{"compound": "HfZrGa", "space_group": "P4/nmm, tetragonal", "method": "r²SCAN", "volume per atom [Å³/atom]": 20}
{"compound": "YTi₂N₃", "space_group": "I4/mmm, tetragonal", "system": "P = 6 GPa", "method": "PBEsol", "remark": "without LO-TO splitting", "maximum zone-center phonon frequency (no LO-TO splitting) [1/cm]": 626}
{"compound": "ZnMoO₄ (zinc molybdate)", "space_group": "P2/c, monoclinic", "method": "LDA", "volume per atom [Å³/atom]": 11, "expt.": "ZnMoO4 (P-1): volume = 14.27 Å³/atom (diffraction)"}
{"compound": "Rb₂SrSnTe₄", "space_group": "I4̄2m, tetragonal", "method": "r²SCAN", "remark": "without LO-TO splitting", "maximum zone-center phonon frequency (no LO-TO splitting) [1/cm]": 179}